Calculated properties

Calculations on Fr2KI3 in P-3m1 with HSE yield a cell volume per atom of 57 Å^3/atom. Calculations on In6Ga4AsP5Sb4 in C2, monoclinic with PET-OMat-S (machine-learned potential) yield a cell volume per atom of 28 Å^3/atom. With rev-vdW-DF2, we obtain for In2Ga2S3Se in Cm, monoclinic a cell volume per atom of 25 Å^3/atom. With GGA-PBEsol, we obtain for MgCd2S3 in Cmc21, orthorhombic a cell volume per atom of 24 Å^3/atom. With GGA-PBEsol, we obtain for Li2Cd2Ag in P4/m, tetragonal a cell volume per atom of 17 Å^3/atom. With r²SCAN+D3(BJ), we obtain for ZrBrCl in P21/m, monoclinic a cell volume per atom of 24 Å^3/atom. Calculations on WNbV2C3 in Cm with MACE-MPA-0 (machine-learned potential) yield a cell volume per atom of 11 Å^3/atom. With r²SCAN, we obtain for BaSrPtZn in R3m, rhombohedral a cell volume per atom of 35 Å^3/atom. Calculations on Mn2AlGa5 in C222, orthorhombic with HISS (remark: doubtful) yield a cell volume per atom of 17 Å^3/atom. With PET-OMat-S (machine-learned potential), we obtain for ZrTa2Ir2Ga2 in R-3m a cell volume per atom of 18 Å^3/atom. With GGA-PBEsol, we obtain for Hf4Te3Se in C2, monoclinic a cell volume per atom of 22 Å^3/atom. With GGA-PBEsol, we obtain for TlPS3 in Immm a cell volume per atom of 24 Å^3/atom. In experiments on it, the volume is 24.65 Å³/atom (diffraction). With rev-vdW-DF2, we obtain for In4AlGaP2Bi4 in C222, orthorhombic a cell volume per atom of 33 Å^3/atom. Calculations on TaFe2Pt in I-4m2 with GGA-PBEsol yield a cell volume per atom of 13 Å^3/atom. With r²SCAN, we obtain for NbV4Fe5 in P4/mmm (remark: doubtful) a cell volume per atom of 13 Å^3/atom. With r²SCAN, we obtain for ScZn4Ga2 in P2/m, monoclinic a cell volume per atom of 16 Å^3/atom. With HSE, we obtain for Cs4CuAg3O4 in Fmm2, orthorhombic a cell volume per atom of 27 Å^3/atom. Calculations on RaCoO6At in P312 with r²SCAN+rVV10 yield a cell volume per atom of 16 Å^3/atom. With r²SCAN+SOC, we obtain for TiNb2Ge6 in C222, orthorhombic a cell volume per atom of 16 Å^3/atom. Calculations on LiCl in F-43m with r²SCAN yield a cell volume per atom of 20 Å^3/atom. In the lab, LiCl (Fm-3m) shows a volume of 17.00 Å³/atom (diffraction). With HSE, we obtain for CsCaHF2 in P4/mmm a cell volume per atom of 19 Å^3/atom. Calculations on Sr6SiGeN6 in R3, rhombohedral with MACE-MPA-0 (machine-learned potential) yield a cell volume per atom of 19 Å^3/atom. Calculations on Al2In4PAs5 in P1, triclinic with r²SCAN yield a cell volume per atom of 26 Å^3/atom. Calculations on ZrTiNi2Ge2 in P-4m2 with r²SCAN+rVV10 yield a cell volume per atom of 16 Å^3/atom. Calculations on Co3Rh2NiAl6 in Immm, orthorhombic with HISS yield a cell volume per atom of 12 Å^3/atom. With LAK, we obtain for Ta3Ru in P4/mmm, tetragonal a cell volume per atom of 18 Å^3/atom. Calculations on Sc5Fe in C2/m, monoclinic with GGA-PBEsol yield a cell volume per atom of 21 Å^3/atom. Calculations on Pd3Te3Se in Cm with GGA-PBEsol yield a cell volume per atom of 22 Å^3/atom. With MEAM (force field), we obtain for Mn2Ni2Co in Cm, monoclinic a cell volume per atom of 12 Å^3/atom. With r²SCAN, we obtain for Ti5TaCo4 in P4/mmm, tetragonal a cell volume per atom of 14 Å^3/atom. Calculations on Hf5Ru4Co in P4/mmm, tetragonal with GGA-PBEsol yield a cell volume per atom of 16 Å^3/atom. Calculations on LiZrCuAu3 in R3m, rhombohedral with GGA-PBEsol yield a cell volume per atom of 17 Å^3/atom.